First-principles data

tetragonal Ba$_3$Zr$_2$O$_7$ (I4/mmm)
functional: DFT-PBEsol
theoretical band gap: 3.06 eV

GaTe (R3m)
functional: rev-vdW-DF2
shear modulus (Hill average): 15.84 GPa
Young's modulus (Hill average): 39.06 GPa
energy relative to the P-6m2 structure: -1.39 meV/atom
Poisson's ratio (Hill average): 0.233

rhombohedral ordered AlP$_{0.5}$As$_{0.5}$ (R3m)
functional: GFN1-xTB (tight binding)
elastic constant C44: 29.38 GPa
Poisson's ratio (Hill average): 0.290
Vickers hardness (empirical estimate): 5.069 GPa
longitudinal speed of sound in a polycrystal: 6.056 km/s
transverse speed of sound in a polycrystal: 3.294 km/s
elastic Debye temperature: 393.8 K

trigonal BaNbAsO$_6$ (P312)
functional: HSE06@PBE
theoretical smallest direct gap: 3.783 eV

monoclinic LiFeP$_2$O$_7$ (P2$_1$), +3% biaxial strain in the (001) plane, other dimensions held
functional: DFT-PBEsol
largest spin moment on one atom: 4.064 μB
energy relative to the unstrained cell: 8.514 meV/atom
mean in-plane stress, positive in tension: 4.145 GPa
expt.: unstrained LiFeP2O7 (P21): ordered moment = 4.6 μB (for Fe, at 1.5 K)

CrMn4GeC (Cmc21)
functional: DFT-PBE
volume: 11.2 Å³/atom

monoclinic ScInO$_3$ (Cc), on the lattice of ScBiO3
functional: DFT-PBEsol
electron effective mass: 0.35 m_e

Cr4Co3AgO12 (Im-3)
functional: PBE+U
magnetic moment: 0.20 μB/atom

cubic BaPbO$_3$ (Pm$\bar{3}$m)
functional: DFT-PBE
bulk modulus: 92 GPa

hexagonal Mg$_2$ZnO$_3$ (P$\bar{6}$m2), -1.2% uniaxial strain along [1-100]
functional: DFT-PBEsol
energy relative to the unstrained cell: 0.466 meV/atom
uniaxial stress, positive in tension: -0.983 GPa

cubic LiPdAl$_2$ (Fm$\bar{3}$m)
functional: DFT-PBEsol
density of states within about 0.2 eV of the Fermi level: 0.222 states/eV per atom
mean Fermi velocity: 10.75 10⁵ m/s

hexagonal ZrSiC$_2$ (P6$_3$mc), +2.4% biaxial strain in the (0001) plane
functional: PET-OMAD-S+D3(BJ) (machine-learned potential)
volume: 13.4 Å³/atom